Computed values

Ti2Nb2CN3 [Pmmm], +2% biaxial strain in the (100) plane by PBEsol => mean atomic volume 10.4 A^3/atom
TaVSe₅ [I4mm], at 0.5 GPa by LDA => calculated electronic band gap 0.00 eV
TeCrO6 [Amm2], on the lattice of WCrO6 by r2SCAN+rVV10 => average nearest-neighbor distance 1.765 Å, average Te-site bond length (6 nearest neighbors) 1.928 Å
CsCl-type MgTl, -0.75% biaxial strain in the (001) plane by PET-MAD-S 1.6 (machine-learned potential) (remark: without LO-TO splitting) => highest-frequency Γ mode without LO–TO splitting 150 cm^-1
Cd₃Sn₂ZnO₆ [P4mm] by rVV10 => ΔEf -1.03 eV atom⁻¹
BiCrO₂F₂ [C2/c] by PBE+U => mean atomic volume 14.3 A^3/atom
zinc-blende indium antimonide [F4̄3m] by PBEsol => mean atomic volume 34.5 A^3/atom [measured: volume = 33.85 Å³/atom (diffraction)]
MnGeO4 [Cmmm] by MACE-MPA-0 (machine-learned potential) (remark: not the ground state) => lowest zone-center optical phonon frequency (negative if imaginary) 130.1 cm^-1
LaSiGeTaO₈ [I4̄m2] by LDA (remark: doubtful) => hole conductivity effective mass (directional harmonic mean) 0.874 m0
TaNbC [P3m1], -1.5% biaxial strain in the (11-20) plane by PBEsol => strain perpendicular to the (112̄0) plane 1.032 %
Ca₆BiSiN₂ [Fm3̄m] by SCAN => mean atomic volume 22.6 A^3/atom
ilmenite-type magnesium metagermanate by RPBE (remark: doubtful: it includes the strain energy of another functional's geometry) => ΔEf -1.92 eV atom⁻¹ [measured: MgGeO3 (phase not stated): formation enthalpy = -1208.3 kJ/mol (298 K)]